{"compound": "Al6AsN5", "space_group": "P31m", "method": "rMS-RPBEl", "calculated band gap [eV]": 3.21}
{"compound": "PtPd3", "space_group": "Cmmm", "method": "PBEsol", "density of states within about 0.2 eV of the Fermi level [states/eV per atom]": 1.990, "mean Fermi velocity [10⁵ m/s]": 2.737, "Drude plasma energy (mean over directions) [eV]": 7.142, "resistivity times mean free path, ρλ (mean over directions) [10⁻¹⁶ Ω m²]": 4.453}
{"compound": "BaSr5S2Se4", "space_group": "C2/m", "method": "PBEsol", "bulk modulus [GPa]": 47}
{"compound": "HfRu2P2", "space_group": "I4/mmm", "method": "PBEsol", "density of states within about 0.2 eV of the Fermi level [states/eV per atom]": 0.345, "shear modulus (Hill average) [GPa]": 94.61, "Young's modulus (Hill average) [GPa]": 250.5, "elastic constant C11 [GPa]": 383.6, "elastic constant C12 [GPa]": 148.0, "elastic constant C13 [GPa]": 163.8}
{"compound": "TiCuGaAl", "space_group": "Pmmm", "method": "PBEsol", "volume [Å³ per atom]": 14.1}
{"compound": "Zr6SeS3", "space_group": "Amm2", "method": "rVV10", "bulk modulus [GPa]": 82}
{"compound": "half-Heusler HfPdSn", "space_group": "F-43m", "system": "+2.4% (111) biaxial strain, out-of-plane dimension fixed", "method": "HSE06", "calculated band gap [eV]": 0.42}
{"compound": "2H-SnS2", "space_group": "P-3m1", "system": "+0.8% uniaxial strain along [11-20]", "method": "PET-OMAD-S+D3(BJ) (machine-learned potential)", "remark": "without LO-TO splitting", "highest zone-center phonon [cm⁻¹]": 332, "measured": "unstrained SnS2 (P-3m1): highest zone-centre phonon 339 cm⁻¹ (single crystal, room-temperature far-infrared reflectivity)"}
{"compound": "Zn8S6TeSe", "space_group": "Pm", "method": "PBEsol", "volume [Å³ per atom]": 20.6}
{"compound": "MgHg3S3Se", "space_group": "R3m", "method": "GAM", "calculated band gap [eV]": 0.00}
{"compound": "GaAl3As2Sb2", "space_group": "P3m1", "method": "PET-OMat-S (machine-learned potential)", "elastic constant C44 [GPa]": 26.06, "Poisson's ratio (Hill average)": 0.256, "Vickers hardness (empirical estimate) [GPa]": 4.688, "longitudinal speed of sound in a polycrystal [km/s]": 4.750, "transverse speed of sound in a polycrystal [km/s]": 2.720, "elastic Debye temperature [K]": 300.2}
{"compound": "Pb4CdTe5", "space_group": "I4/m", "method": "PBEsol", "formation energy [eV per atom]": -0.34}
{"compound": "MgRh5", "space_group": "P-62m", "method": "PBEsol", "lattice constant a [Å]": 4.694, "lattice constant c [Å]": 4.365, "density [g/cm³]": 10.74, "mean distance to the nearest neighbour [Å]": 2.677}
{"compound": "NaAlP2SeS5", "space_group": "P1", "method": "PET-MAD-S 1.6+D3(BJ) (machine-learned potential)", "volume [Å³ per atom]": 21.3}
{"compound": "SbAlO2S", "space_group": "P4mm", "method": "LDA", "hole mass (harmonic mean over directions) [m_e]": 0.484}
{"compound": "Ge2Y2S5", "space_group": "P-3m1", "method": "rVV10", "electron effective mass [electron masses]": 0.32}
{"compound": "LaAuZn2Ga", "space_group": "I4mm", "method": "MACE-MPA-0 (machine-learned potential)", "formation energy [eV per atom]": -0.55}
{"compound": "HfNiP", "space_group": "P-6m2", "method": "RPA@r2SCAN", "remark": "doubtful: it includes the strain energy of another functional's geometry", "formation energy [eV per atom]": -1.04}
{"compound": "LuScCu2O2Te2", "space_group": "P4mm", "method": "MS2", "remark": "doubtful: it includes the strain energy of another functional's geometry", "formation energy [eV per atom]": -1.80}
{"compound": "Ga2STe2", "space_group": "Imm2", "system": "under 4 GPa pressure", "method": "HSE06", "calculated smallest direct gap [eV]": 2.330}
{"compound": "Mg2InGa3O8", "space_group": "R-3m", "method": "r²SCAN", "remark": "without LO-TO splitting", "highest zone-center phonon [cm⁻¹]": 672}
{"compound": "Cs2KMoBr6", "space_group": "Fm-3m", "system": "same cell size and shape as Cs2KMoCl6", "method": "PBEsol+SOC", "largest spin moment on one atom [μB]": 2.349, "largest orbital moment on one atom, in size [μB]": 0.017}
{"compound": "BaMgZnGa2", "space_group": "I-4m2", "method": "MACE-MPA-0 (machine-learned potential)", "shear modulus (Hill average) [GPa]": 22.17, "Young's modulus (Hill average) [GPa]": 55.30, "elastic constant C11 [GPa]": 64.90, "elastic constant C12 [GPa]": 17.23, "elastic constant C13 [GPa]": 28.57, "elastic constant C33 [GPa]": 49.63}
{"compound": "B4P2AsSb", "space_group": "P3m1", "method": "r²SCAN", "lowest optical phonon at the zone centre (negative if imaginary) [cm⁻¹]": 101.1}